Computed values

r2SCAN+U+rVV10 run on rhombohedral F2O6V7 (R-3m) finished: crystal density = 5.26 g/cm3, energy relative to competing phases = 27 meV per atom
r2SCAN+U run on triclinic copper iron fluoride (CuFeF5) (P-1) finished: magnetic moment per atom = 0.00 Bohr magnetons per atom
r2SCAN meta-GGA run on monoclinic chromium manganese iron phosphide (CrMn2FeP4) (Cc) finished: crystal density = 5.80 g/cm3, cohesive energy (E_coh) = 4.02 eV atom⁻¹, D(E_F) = 0.266 per eV per atom
an independent-particle absorption spectrum (r2SCAN, shifted to HSE06's gap) run on 2H-gallium(III) arsenide, gap: HSE06, wavelength: 589, thickness: 500 finished: calculated absorption onset relative to the band gap = 0.12 eV, polarization anisotropy of the absorption onset = 0.16 eV, abs. coeff. (589 nm) = 4.13 per μm, theoretical maximum solar cell efficiency for a film 500 nm thick = 29.3 %, index of refraction at 589 nm = 3.59, double refraction for 589 nm light = 0.088; vs experiment: GaAs (F-43m): refractive index 3.4 (at 1360 nm)
r2SCANh run on rhombohedral sodium barium tantalum oxide (NaBa3TaO6) (R-3c) finished: E_form = -2.99 eV atom⁻¹
r2SCAN meta-GGA run on orthorhombic W-Ir-Pt compound WIrPt2 (Pmmn) finished: elastic shear modulus = 106 GPa, Young's modulus E = 288 GPa
HSE06 hybrid DFT run on orthorhombic potassium barium bismuth phosphide (KBa4BiP2) (Cmcm) finished: calculated direct gap E_g^dir = 0.60 eV
HSE06 hybrid DFT run on monoclinic Al2S2Se (C2/m) finished: average volume per atom = 19.8 Å^3/atom
DFT (PBE) run on tetragonal osmium bismuth bromide (OsBi4Br2) (I4/m) finished: E_form = -0.22 eV atom⁻¹
DFT (PBEsol) run on tetragonal Pd-Pt-Be compound PdPtBe2 (I4/mmm) finished: magnetic moment per atom = 0.00 Bohr magnetons per atom
r2SCAN meta-GGA run on monoclinic potassium scandium bromide (KScBr4) (P21/c) finished: E_form = -1.94 eV atom⁻¹
r2SCAN+U run on orthorhombic cobalt titanium fluoride (CoTiF8) (Imm2) (remark: the magnetic order is undecided) finished: magnetic moment per atom = 0.10 Bohr magnetons per atom
r2SCAN+U run on monoclinic sodium tungsten fluoride (NaWF6) (C2/m) finished: average volume per atom = 16.7 Å^3/atom
HSE06 hybrid DFT run on rhombohedral thallium bismuth ditelluride (R-3m) finished: calculated E_gap = 0.79 eV
r2SCAN meta-GGA run on hexagonal rubidium hafnium telluride (RbHfTe3) (P63/mmc) finished: E_form = -0.97 eV atom⁻¹
DFT (PBE) run on güggenite (Cu2MgO3) finished: crystal density = 5.26 g/cm3, energy relative to competing phases = 55 meV per atom, cohesive energy (E_coh) = 4.21 eV atom⁻¹
r2SCAN meta-GGA run on orthorhombic calcium manganese oxide (Ca2MnO3) (Fddd) finished: maximum magnetic moment on an individual atom = 4.28 μB, saturation magnetization = 0.00 T, energy of the lowest non-ferromagnetic order relative to the ferromagnetic state = -10 meV per magnetic atom
DFT (PBE) run on orthorhombic barium manganese arsenide (Ba2MnAs2) (Ibam) finished: crystal density = 5.18 g/cm3, energy relative to competing phases = 9 meV per atom, cohesive energy (E_coh) = 3.61 eV atom⁻¹
r2SCAN meta-GGA run on triclinic lithium magnesium silver carbide (LiMg2AgC6) (P1) finished: magnetic moment per atom = 0.00 Bohr magnetons per atom
PBEsol+DMFT on the frontier bands at 600 K run on orthorhombic FeLa2O2S2 (Pccm), bands: pbesol, kelvin: 600 finished: instantaneous local moment √⟨m_z²⟩ from DMFT for the frontier bands = 3.9 μB
DFT (PBE) run on triclinic potassium triiodide (P-1) finished: average volume per atom = 60.6 Å^3/atom
r2SCAN+U run on KNiO2 (Ima2) finished: E_form = -1.18 eV atom⁻¹
HSE06 hybrid DFT run on RaCuScSe3 (Cmcm) finished: E_form = -1.67 eV atom⁻¹
DD-RSH-CAM with spin-orbit coupling run on tetragonal cesium silver chloride (CsAgCl2) (P4/mbm) finished: calculated E_gap = 5.22 eV; vs experiment: CsAgCl2 (Cmcm): band gap 4.17 eV (powder, UV-vis absorption)
r2SCAN meta-GGA run on trigonal Co3H4O9Si2 (P31m) finished: E_form = -1.74 eV atom⁻¹
r2SCAN+rVV10 run on trigonal lithium niobium selenide (LiNbSe2) (P31m) finished: average volume per atom = 18.7 Å^3/atom
HSE06 hybrid DFT run on BaLaMgTaO6 (I-4) finished: E_form = -3.18 eV atom⁻¹
r2SCAN+rVV10 run on rhombohedral iron aluminum chloride (FeAlCl6) (R3) finished: calculated E_gap = 1.54 eV
r2SCAN+D4 run on orthorhombic P2S8 (C2221) finished: crystal density = 2.07 g/cm3, energy relative to competing phases = 95 meV per atom
r2SCAN meta-GGA run on hexagonal Mn-Fe-Ga compound MnFeGa (P63/mmc) finished: crystal density = 7.50 g/cm3, energy relative to competing phases = 68 meV per atom, cohesive energy (E_coh) = 3.68 eV atom⁻¹, D(E_F) = 0.22 per eV per atom
r2SCAN meta-GGA run on spinel CdAl2S4 (Fd-3m) finished: calculated direct gap E_g^dir = 3.02 eV; vs experiment: CdAl2S4 (I-4): optical gap 3.94 eV (assuming a direct transition, at 85 K, from optical transmittance and reflectance, on a single crystal)
r2SCAN meta-GGA run on trigonal lithium silver selenide (LiAg2Se2) (P-3m1) finished: crystal density = 6.05 g/cm3, energy relative to competing phases = 94 meV per atom, cohesive energy (E_coh) = 2.89 eV atom⁻¹, D(E_F) = 0.67 per eV per atom